Computed values

compound; space group; case; method; remark; result; experiment
SrBi2; Cmcm; -; r²SCAN; doubtful; density of states N(E) averaged over approximately E_F ± 0.2 eV 0.359 states/eV per atom; -
Cd₃Se₄Zn; P3m1; -; PBE; -; E_f -0.62 eV per atom; -
Al₅As₄GaSb₂; P1; -; PBE; -; electron effective mass m* 0.08 m0; -
V4Al13Ge4; F-43m; -; PBE; -; cell parameter a 11.23 Å; -
Pb2TiSnO6; P4/mmm; -; PBEsol; doubtful: it includes the strain energy of another functional's geometry; E_f -1.94 eV per atom; -
ClI₂K₃; P3̄m1; +2.4% (112̄0) biaxial strain; PBEsol; -; "strain energy per atom 3.088 meV atom⁻¹; average in-plane stress (σ_xx + σ_yy)/2 (tensile > 0) 0.516 GPa"; -
Cu₄In₃Sn; Pmm2; +2% strain applied along the [100] axis; PBE; -; "density of states N(E) averaged over approximately E_F ± 0.2 eV 0.346 states/eV per atom; strain energy per atom 1.036 meV atom⁻¹; stress along the uniaxial loading direction (positive for tension) 0.770 GPa"; -
hcp Re; P6₃/mmc; -; EAM (force field); -; "C44 158.8 GPa; Voigt-Reuss-Hill Poisson ratio ν_VRH 0.307; aggregate compressional wave velocity V_P 5.375 km s⁻¹; shear sound speed (polycrystalline) 2.834 km s⁻¹; elastic-constant Debye temperature T_D 385.1 K"; C44 160.6 GPa (hexagonal, single crystal, 298 K), Poisson's ratio 0.26 (polycrystal, 298 K), longitudinal speed of sound 5.33 km/s (ultrasonic), transverse speed of sound 2.89 km/s (ultrasonic), Debye temperature 415 K (calorimetric, low-temperature specific heat)
AgCuSn₂; P3̄m1; -; SevenNet-0 (machine-learned potential); -; E_f -0.01 eV per atom; -
TiTaC2; R-3m; -3% biaxial strain in the (0001) plane; PBEsol; -; perpendicular strain ε_⊥ along the (0001) normal 1.964 %; -
CoGe; Pm3̄m; -; r²SCAN; without LO-TO splitting; highest Γ-point phonon frequency 182 cm-1; -
As₂Ga₃P; P3m1; same cell size and shape as In₃PAs₂; MS2; -; calculated electronic band gap 0.00 eV; -
WMoS4; P-6m2; -2% uniaxial strain along [1-100]; PBE+D3(BJ); -; "strain energy per atom 5.411 meV atom⁻¹; stress along the uniaxial loading direction (positive for tension) -4.883 GPa"; -
BaO₈SrW₂; I4̄; -; PBEsol; -; E_f -2.68 eV per atom; -
As₂O₆Sr; P3̄1m; -; PBEsol; -; mean atomic volume 12.6 Å³ per atom; -
Fe₂MnNi₃; C2/m; -; PBEsol; -; "density of states N(E) averaged over approximately E_F ± 0.2 eV 1.383 states/eV per atom; degree of spin polarisation around E_F 0.73 %; largest local spin magnetic moment μ_spin 2.140 μ_B"; -